Calculated properties

[PBEsol] Br3CdRb [P6_3/mmc] (remark: without LO-TO splitting): highest Γ-point phonon frequency = 186 cm-1
[PBE] TiAl2 [Cmmm], +1% uniaxial strain along [010] (remark: without LO-TO splitting): highest Γ-point phonon frequency = 347 cm-1
[PBE] AlMo [Cmmm], using the TiMo cell parameters (remark: without LO-TO splitting): highest Γ-point phonon frequency = 359 cm-1
[r²SCAN] AlGaP2 [P3m1] (remark: without LO-TO splitting): highest Γ-point phonon frequency = 441 cm-1
[PET-OMat-S+D3(BJ) (machine-learned potential)] Br2Hg, sheet (remark: without LO-TO splitting): highest Γ-point phonon frequency = 163 cm-1
[PET-OMAD-S (machine-learned potential)] SiPdGe [P4/nmm] (remark: without LO-TO splitting): highest Γ-point phonon frequency = 393 cm-1
[PET-OMAD-S+D3(BJ) (machine-learned potential)] Al2NP [P3m1], pressure: 5 GPa (remark: without LO-TO splitting): highest Γ-point phonon frequency = 752 cm-1
[PBE] BiIn3O6 [R3] (remark: without LO-TO splitting): highest Γ-point phonon frequency = 547 cm-1
[PBE] zinc blende AlAs [F-43m], -3% equibiaxial strain in (001), other strain components zero (remark: without LO-TO splitting): highest Γ-point phonon frequency = 374 cm-1; vs measured: unstrained AlAs (zinc blende, F-43m): highest zone-centre phonon 363 cm⁻¹ (Raman)
[PBE] alpha-PbO2-type H2Mg, (001) in-plane biaxial strain of -2% (remark: without LO-TO splitting): highest Γ-point phonon frequency = 1499 cm-1
[CHGNet 0.3.0 (machine-learned potential)] O5TiW [I4mm] (remark: without LO-TO splitting): highest Γ-point phonon frequency = 1005 cm-1
[PBEsol] GeO4Si [Cmmm], [001], [100] shear strain component = +3.38% (remark: without LO-TO splitting): highest Γ-point phonon frequency = 873 cm-1
[PET-OMat-S (machine-learned potential)] Al2Ga3InN6 [P31m] (remark: without LO-TO splitting): highest Γ-point phonon frequency = 722 cm-1
[r²SCAN+D3(BJ)-ATM] Zn2SeS [P3m1], +1% uniaxial strain along [11-20] (remark: without LO-TO splitting): highest Γ-point phonon frequency = 337 cm-1
[PET-OMat-S (machine-learned potential)] wurtzite InSb [P6_3mc] (remark: without LO-TO splitting): highest Γ-point phonon frequency = 163 cm-1; vs measured: InSb (zincblende, F-43m): highest zone-centre phonon 179.6 cm⁻¹ (300 K, polarized micro-Raman)
[GFN1-xTB (tight binding)] anatase O2Ti [I4_1/amd], (110) in-plane biaxial strain of -3% (remark: without LO-TO splitting): highest Γ-point phonon frequency = 592 cm-1; vs measured: unstrained O2Ti (anatase, I41/amd): highest zone-centre phonon 639 cm⁻¹ (powder, Raman)